DFT results

| compound | space group | system | theory | remark | result | measured |
|---|---|---|---|---|---|---|
| InGaPSb | Pmm2 | +2% biaxial strain in the (001) plane, other dimensions held | CHGNet 0.3.0 (machine-learned potential) | doubtful: it relaxed to a cell whose proportions differ from the given one's by over 8%; without LO-TO splitting | top zone-centre optical mode 227 cm-1 | - |
| RbAu3NI | P3m1 | - | DFT-PBEsol | - | theoretical energy band gap 0.00 eV | - |
| lithium potassium indium fluoride (Li2KInF6) | Fm-3m | - | DFT-r2SCAN | - | direction-averaged hole mass mh (harmonic mean) 1.974 m0 | - |
| ordered InP0.5As0.5 | F-43m | - | DFT-PBEsol | - | volume 26.6 Å^3/atom | - |
| Pb2V4O9F2 | C2/m | - | PBE+U | - | largest local magnetic moment (spin contribution) 1.020 μB | - |
| ruthenium nickel germanide (RuNiGe2) | P21/m | ε_biax = +1.2% in the (001) plane | rSCAN | - | theoretical energy band gap 0.00 eV | - |
| HfSSe | P3m1 | - | DFT-HSE06 | - | theoretical lowest direct band-gap energy E_dir 2.390 eV | - |
| HfSTe | R3m | constrained to the MoSTe lattice | DFT (LDA) | - | theoretical energy band gap 0.00 eV | - |
| cubic strontium titanate | - | - | DFT-PBEsol | - | volume 11.8 Å^3/atom | volume 11.85 Å³/atom (diffraction) |
| Pt-Cu compound PtCu5 | Cmmm | -1% strain applied along the [001] axis | rev-vdW-DF2 | - | electronic DOS in a window of about ±0.2 eV centered on the Fermi energy 0.317 states/eV per atom | - |
| potassium scandium hafnium oxide (KScHf2O6) | Amm2 | at a pressure of 5 GPa | DFT-PBE | - | volume 13.5 Å^3/atom | - |
| HfVS3Se | - | 2D form | DFT-PBEsol | doubtful | ΔEf -1.18 eV atom⁻¹ | - |
| gallium scandium oxide (GaScO3) | R3 | - | PET-MAD-S 1.6 (machine-learned potential) | - | volume 11.1 Å^3/atom | - |
| ordered Hf0.75Zr0.25O2 | Amm2 | - | DFT-PBEsol | - | mass per unit volume 9.504 g/cc; avg. NN distance rNN 2.064 Å; a-axis length 3.572 Å; unit-cell parameter b 7.142 Å; c lattice constant 10.34 Å; average Zr-site bond length (4 nearest neighbors) 2.070 Å | - |
| Pd3Nb2Se8 | Pbam | +2% biaxial strain in the (001) plane | DFT-r2SCAN | - | direction-averaged hole mass mh (harmonic mean) 0.798 m0; energy difference ΔE with respect to the unstrained lattice 2.091 meV per atom; average in-plane stress (σxx + σyy)/2 (tensile > 0) 0.811 GPa | - |
| W2Se3Te | P3m1 | +1% biaxial strain in the (0001) plane | rev-vdW-DF2 | - | theoretical energy band gap 0.75 eV | - |
| LiOsO3 | R-3c | +1.5% biaxial strain in the (0001) plane | DFT-PBE | - | a-axis length 5.224 Å; c lattice constant 12.99 Å; mass per unit volume 7.955 g/cc; avg. NN distance rNN 1.958 Å; shortest O–X distance (X in the first shell) 1.955 Å; distance from O to its farthest first-shell neighbor 1.969 Å | unstrained LiOsO3 (centrosymmetric R-3c): a = 5.07, c = 13.224 Å (300 K, neutron diffraction) |
| ordered Ta0.5Nb0.5P | Imm2 | +1% strain applied along the [010] axis | DFT-PBE | - | energy difference ΔE with respect to the unstrained lattice 1.236 meV per atom; tension-positive uniaxial stress 2.426 GPa | - |
| ordered W0.5Mo0.5Ge0.5Si1.5 | P4mm | ε_biax = +1% in the (001) plane | DFT (LDA) | - | volume 13.8 Å^3/atom | - |
| scandium indium oxide (ScInO3) | P63/mmc | constrained to the ScGaO3 lattice | PBE0 | - | theoretical energy band gap 5.01 eV | - |
| ordered Hf0.5Ti0.5TaNbC3 | P3m1 | +2.4% strain applied along the [0001] axis | DFT-PBEsol | - | average strain perpendicular to the loading direction -0.563 % | - |
| ordered SrZr0.5Ti0.5O3 | Amm2 | starting from the Amm2 structure | DFT-PBE | - | Debye temperature (elastic) 447.9 K | - |
| lithium cobalt oxide | P4/mmm | - | DFT-PBE | - | mass per unit volume 4.937 g/cc; avg. NN distance rNN 1.886 Å; a-axis length 2.954 Å; c lattice constant 3.773 Å; smallest separation between any cobalt atom and another atom 1.886 Å | LiCoO2 (α-NaFeO2 type, R-3m): density 5.2 g/cm³ (theoretical (fully dense) value) |
| In2GaAlS6 | P-6m2 | - | DFT-r2SCAN | - | ΔEf -0.81 eV atom⁻¹ | - |